First-principles data

At the SevenNet-l3i5 (machine-learned potential) level, Co8Sb3As (P4mm) shows an atomic volume of 13.9 Å³/atom.
According to r2SCAN meta-GGA, HfVO4 (P21212) has an atomic volume of 11.0 Å³/atom.
According to SevenNet-0 (machine-learned potential), IrNi3Si8 (Cmmm) has an atomic volume of 13.9 Å³/atom.
At the MACE-MPA-0 (machine-learned potential) level, PtNiSi2 (Pmn21) shows an atomic volume of 13.8 Å³/atom.
According to MACE-MPA-0 (machine-learned potential), GdFe4Al8 (I4/mmm) (-2.4% biaxial strain in the (001) plane) has an atomic volume of 14.1 Å³/atom.
At the DFT (PBE) level, LuGaYN3 (Imm2) (at 12 GPa) shows an atomic volume of 12.1 Å³/atom.
At the DFT-LDA level, Cd3ZnSe4 (Pm) shows an atomic volume of 26.1 Å³/atom.
At the MACE-MPA-0+D3(BJ) (machine-learned potential) level, SrAl2ZrO6 (I-42m) shows an atomic volume of 10.2 Å³/atom.
At the MACE-MPA-0 (machine-learned potential) level, HfTa2Nb2N5 (I4mm) (-0.8% biaxial strain parallel to (001)) shows an atomic volume of 11.1 Å³/atom.
At the DFT (PBEsol) level, InCuGa2O4 (P-6m2) shows an atomic volume of 11.8 Å³/atom.
In experiments on BaGe (Cmcm), the volume is 32.45 Å³/atom (diffraction). According to DFT (PBEsol), BaGe (Cmcm) has an atomic volume of 31.9 Å³/atom.
According to EAM (force field), CoAuAl (P3m1) (remark: doubtful: it relaxed to a cell whose proportions differ from the given one's by over 8%) has an atomic volume of 15.0 Å³/atom.
According to PET-MAD-S 1.6 (machine-learned potential), Ba2TiSnO6 (P4/mmm) (-1% biaxial strain parallel to (110)) has an atomic volume of 13.3 Å³/atom.
According to SevenNet-l3i5 (machine-learned potential), Ta2NbWMo2 (Cmm2) (-0.5% biaxial strain parallel to (100)) has an atomic volume of 17.0 Å³/atom.
At the SevenNet-0 (machine-learned potential) level, MgZnO2 (Cm) (P3m1 order) shows an atomic volume of 12.3 Å³/atom.
According to r2SCAN+rVV10, HfGeTi2O8 (Pmm2) has an atomic volume of 10.9 Å³/atom.
According to DFT (PBE), LiCuPbN2 (P-4m2) has an atomic volume of 13.7 Å³/atom.
At the DFT (PBEsol) level, MnNiO2 (P4/mmm) shows an atomic volume of 9.4 Å³/atom.
When unstrained GeO2 (P42/mnm) is measured, the volume is 9.23 Å³/atom (diffraction). According to DFT (PBEsol), α-cristobalite GeO2 (P41212) (+1.2% biaxial strain parallel to (001)) has an atomic volume of 15.1 Å³/atom.
Experimentally, CuAlO2 (R-3m) has a volume of 10.04 Å³/atom (diffraction). At the DFT-LDA level, CuAlO2 (P4/mmm) shows an atomic volume of 10.0 Å³/atom.
At the DFT (PBE) level, Ta3Mn8Hg (Cm) shows an atomic volume of 13.3 Å³/atom.
At the revPBE level, WVC2 (Pmm2) (-2.25% biaxial strain parallel to (100)) shows an atomic volume of 9.7 Å³/atom.
According to PET-OMat-S (machine-learned potential), Co3Cu3Al2 (R-3m) has an atomic volume of 11.8 Å³/atom.
At the DFT (PBEsol) level, stannite-type Cu2ZnGeS4 shows an atomic volume of 18.2 Å³/atom.
According to DFT (PBE), CsSrI3 (Pm-3m) has an atomic volume of 54.4 Å³/atom.
According to DFT (PBEsol), Pt4P7Sb (R3) has an atomic volume of 16.3 Å³/atom.
According to DFT (PBE), Ba4PbTi5O15 (P4/mmm) has an atomic volume of 12.9 Å³/atom.
At the PET-OMat-S (machine-learned potential) level, TaSiC2 (P3m1) shows an atomic volume of 12.4 Å³/atom.
At the PET-OMat-S (machine-learned potential) level, Cd4Hg2SSe5 (P3m1) (uniaxial strain ∥ [0001]: +0.5%) shows an atomic volume of 29.6 Å³/atom.
According to DFT (PBE), Sc5AlN6 (C2/m) (uniaxial strain ∥ [100]: -0.5%) has an atomic volume of 11.1 Å³/atom.
Measurements on LiGeNbO5 (Pnma) find a volume of 12.18 Å³/atom (diffraction). According to DFT (PBE), LiGeNbO5 (Pnma) has an atomic volume of 12.6 Å³/atom.
At the rVV10 level, ZrPtSi2 (Pmn21) shows an atomic volume of 16.2 Å³/atom.